Computed values

[GGA-PBE] Mg3Tm in No. 12: formation energy = -0.04 eV/atom
[HSE] NaORb in No. 63: calculated least direct gap = 2.59 eV
[r2SCAN+U] AlLiNi3O5 in No. 12: density = 5.54 g/cm³, energy above competing phases = 25 meV/atom
[r2SCAN+U] CaTi2O4 in Cmcm, no spin: volume = 10.8 Å³/atom; vs experiment: CaTi2O4 (Cmcm): volume = 10.87 Å³/atom (diffraction)
[HSE] Ac2MgS4 in No. 62: net magnetic moment = 0.00 μB/atom
[r²SCAN] Cu3HfLiSe4 in No. 215: density = 5.90 g/cm³, energy above competing phases = 23 meV/atom, cohesive energy = 4.13 eV/atom
[r²SCAN] Li2Si4Zn in No. 82: electronic permittivity = 16.53, lowest optical vibration at Γ = 130 cm⁻¹, highest vibration at Γ, with the longitudinal shift = 458 cm⁻¹
[BEEF-vdW] Cu2SiO4 in I41/a: formation energy = -1.36 eV/atom
[r²SCAN] AgAs2O6 in No. 12: volume = 11.0 Å³/atom
[r2SCAN+rVV10] I6Li3Lu in No. 5: volume = 32.3 Å³/atom
[r²SCAN] Si2Tc in No. 139: density = 6.61 g/cm³, energy above competing phases = 168 meV/atom, cohesive energy = 5.55 eV/atom, states at Fermi level = 0.47 per eV per atom
[r²SCAN] B9Ce2Ga in No. 65: volume = 11.5 Å³/atom
[r2SCAN+U+rVV10] MnV3O(OH)10·H2O in No. 1: volume = 7.7 Å³/atom
[PBE+U] FeO5SiV in No. 15: calculated least direct gap = 0.53 eV
[r²SCAN] AlSc2 in No. 194: largest atomic moment = 0.32 μB, magnetisation = 0.14 T, size of the spin polarisation at Fermi level = 53 %
[r2SCAN+U] CoO (cobaltous oxide) in No. 166 (remark: the magnetic order is undecided): net magnetic moment = 1.28 μB/atom